Simulation summary

YSc2InN4 in Cmmm / DFT (PBEsol) / conduction-band effective mass 0.28 m_e
cubic Na₃SbSe₄, +1% biaxial strain parallel to (001) / r2SCAN meta-GGA / theoretical density 3.968 g/cm³ / nearest-neighbor distance averaged over all atoms 2.715 angstrom / minimum distance from Sb to its nearest neighbors 2.494 angstrom / longest Sb bond length in the first coordination shell 2.494 angstrom
BeZnS2 in P-4m2 / DFT (PBEsol) / elastic tensor component C13 68.10 GPa / elastic tensor component C33 133.9 GPa / elastic tensor component C44 61.05 GPa / Voigt-Reuss-Hill Poisson ratio ν_VRH 0.275 / polycrystalline P-wave velocity 6.577 km s⁻¹ / transverse elastic wave velocity in the polycrystal 3.662 km s⁻¹
In₂AlP₃ in Imm2, #44 / PET-OMAD-S (machine-learned potential) / elastic Debye temperature θD 328.2 K
AlHfC₂ in P6̄m2, #187 / r2SCAN meta-GGA / calculated band gap 0.00 eV
SnSi5 in I-4m2 / DFT (PBEsol) / average DOS within approximately ±0.4 eV of the Fermi level 0.313 states/eV per atom / maximum zone-centre vibrational frequency of the computational cell 394.0 cm-1 / mixing energy relative to Sn and Si in the I41/amd structure 110.4 meV atom⁻¹
TiNbSiGe in Cmm2, #35 / r2SCAN meta-GGA / unit cell dimension a 3.608 angstrom / lattice constant b 4.640 angstrom / lattice parameter c 7.549 angstrom / theoretical density 6.345 g/cm³ / nearest-neighbor distance averaged over all atoms 2.571 angstrom
Zr2InN in P63/mmc / DFT (PBEsol) / phonon resistivity ρph perpendicular to c at T = 300 K 28.49 micro-ohm cm / c-axis ρe-ph at 300 K 28.77 micro-ohm cm / electron-phonon coupling parameter 0.331 / electronic MFP λe (T = 300 K) 7.790 nm
D022 VAl₃ / DFT (PBEsol) (remark: without LO-TO splitting) / highest-frequency Γ mode without LO–TO splitting 392 cm-1
WRe in Pm3̄m, #221 / PET-OMAD-S (machine-learned potential) / Hill shear modulus 91.26 GPa / aggregate Young's modulus Y (VRH) 250.6 GPa / elastic tensor component C11 397.7 GPa / elastic tensor component C12 294.8 GPa / elastic tensor component C44 133.9 GPa / Voigt-Reuss-Hill Poisson ratio ν_VRH 0.373
zinc-blende ZnO, +2.25% biaxial strain parallel to (001) / rigid-ion Morse (force field) / average volume per atom 11.7 A^3/atom; vs measured: unstrained ZnO (P63mc): volume = 11.80 Å³/atom (diffraction)
IrCuAl₂ in P4/mmm, #123 / PET-OMat-S (machine-learned potential) / Hill shear modulus 36.42 GPa / aggregate Young's modulus Y (VRH) 101.9 GPa / elastic tensor component C11 275.1 GPa / elastic tensor component C12 75.35 GPa / elastic tensor component C13 149.6 GPa / elastic tensor component C33 222.7 GPa